Simulation summary

| crystal | symmetry | system | functional | remark | result | measured |
|---|---|---|---|---|---|---|
| Hf | P6/mmm | - | DFT-PBE | - | volume 22.4 Å³ per atom | Hf (P63/mmc): volume 22.35 Å³/atom (diffraction) |
| B1 CNb | - | - | DFT-PBEsol | - | density of states within about 0.2 eV of the Fermi level 0.370 states/eV per atom; mean Fermi velocity 8.016 10⁵ m/s | - |
| orthorhombic B4LuV | Pbam | - | DFT-PBE | - | energy of formation -0.74 eV per atom | - |
| rhombohedral GeSeSn3Te3 | R3m | biaxially strained by -2% in the (0001) plane | DFT-PBE | - | energy relative to the unstrained cell 3.937 meV/atom; mean in-plane stress, positive in tension -0.951 GPa | - |
| FeSe | - | sheet, +1% uniaxial strain along a shortest lattice vector | DFT (r2SCAN) | doubtful | work function 4.50 eV | - |
| orthorhombic In3Li2PbSn2 | Pmmm | +1.5% biaxial (001) strain at constant perpendicular cell length | PW91 | doubtful | energy relative to the unstrained cell 2.723 meV/atom | - |
| rhombohedral AsB2Sb | R3m | - | BLYP | - | theoretical smallest direct gap 1.593 eV | - |
| orthorhombic Au2In | Amm2 | - | DFT-PBE | - | longest distance from Au to its first shell of neighbours 3.371 Å | - |
| TlGaP2 | R3m | on the lattice of TlInP2 | DFT-PBEsol | - | theoretical band gap 0.00 eV | - |
| Nb3V3S8 | Pm | -1.2% biaxial strain in the (100) plane | WC | - | theoretical band gap 0.00 eV | - |
| In8SeSTe6 | Cmm2 | - | DFT-PBE | - | lattice constant a 7.133 Å; lattice constant b 12.08 Å; lattice constant c 12.10 Å; density 5.717 g/cm³; mean distance to the nearest neighbour 2.931 Å; shortest distance from Te to its first shell of neighbours 2.853 Å | - |
| hexagonal HfMoN2 | P-6m2 | - | DFT-PBE | - | volume 11.1 Å³ per atom | - |
| monoclinic Al5InN6 | Cm | - | DFT (r2SCAN) | - | volume 11.2 Å³ per atom | - |
| cubic CuIr | Pm-3m | - | WC | doubtful | net moment 0.26 μB per atom | - |
| cubic ordered CdSe0.75S0.25 | P-43m | +1% biaxial (001) strain at constant perpendicular cell length | Stillinger-Weber (force field) | - | energy relative to the unstrained cell 2.134 meV/atom; mean in-plane stress, positive in tension 1.246 GPa | - |
| tetragonal NbO6Pb2Zr | P4mm | +2.4% biaxial (001) strain at constant perpendicular cell length | SevenNet-l3i5 (machine-learned potential) | - | energy relative to the unstrained cell 14.74 meV/atom; mean in-plane stress, positive in tension 6.270 GPa | - |
| orthorhombic GeO8SiSn2 | Cmm2 | - | rigid-ion Morse (force field) | - | bulk modulus 248 GPa | - |
| monoclinic C5GeSi4Sn2 | Pm | - | MS2 | - | energy of formation 0.20 eV per atom | - |
| monoclinic ordered Ge0.2Si0.8 | Cm | biaxially strained by -0.5% in the (100) plane | GFN1-xTB (tight binding) | - | theoretical smallest direct gap 0.795 eV | - |
| orthorhombic HfSe4Sn | Cmmm | - | revTPSS | doubtful: it includes the strain energy of another functional's geometry | energy of formation -0.72 eV per atom | - |
| WO3 | Pm-3m | -2% biaxial strain in the (110) plane | DFT-PBEsol | - | volume 13.5 Å³ per atom | unstrained WO3 (P21/c): volume 13.22 Å³/atom (diffraction) |
| zinc-blende AlAs | - | pressurized to 1 GPa | DFT (LDA) | - | volume 22.1 Å³ per atom | AlAs (F-43m) at ambient pressure: volume 22.67 Å³/atom (diffraction) |
| GeS | - | 2D sheet | DFT (r2SCAN) | doubtful: it relaxed to a cell whose proportions differ from the given one's by over 8% | mean electron mass 0.59 electron masses | - |
| rhombohedral AlO4ScZn | R3m | -3.6% biaxial (0001) strain at constant perpendicular cell length | DFT (r2SCAN) | - | mean electron mass 0.46 electron masses | - |
| trigonal BeSe2Zn | P3m1 | - | DFT-PBEsol | - | density 4.911 g/cm³; mean distance to the nearest neighbour 2.284 Å; lattice constant a 3.797 Å; lattice constant c 6.290 Å; mean distance from the Se site to its 4 nearest neighbours 2.340 Å | - |
| Ni2AuAg | Pmm2 | -1% uniaxial strain along [100] | DFT-PBEsol | - | longest distance from Ag to its first shell of neighbours 2.724 Å; mean transverse strain 0.346 % | - |
| In3SSe2 | - | 2D sheet | rSCAN | - | theoretical smallest direct gap 2.060 eV | - |
| rhombohedral CHfMoSi | R3m | - | DFT (r2SCAN) | - | density of states within about 0.2 eV of the Fermi level 0.298 states/eV per atom; mean Fermi velocity 3.603 10⁵ m/s | - |
| monoclinic ordered Ta0.25Nb0.75Se2 | P2/m | uniaxial strain ∥ [100]: +0.75% | DFT (r2SCAN) | - | theoretical band gap 0.00 eV | - |
| orthorhombic S4Zr3 | Cmmm | biaxially strained by -3% in the (100) plane | DFT-PBE | - | longest distance from Zr to its first shell of neighbours 2.654 Å; strain normal to the (100) plane 3.024 % | - |
| rhombohedral HgPbTe2 | R-3m | - | DFT-PBEsol | - | density 9.155 g/cm³; mean distance to the nearest neighbour 3.077 Å; lattice constant a 4.416 Å; lattice constant c 21.36 Å; mean distance from the Hg site to its 6 nearest neighbours 3.043 Å | - |
| rhombohedral INPt3Sn2 | R3m | - | DFT-PBEsol | - | energy of formation 0.02 eV per atom | - |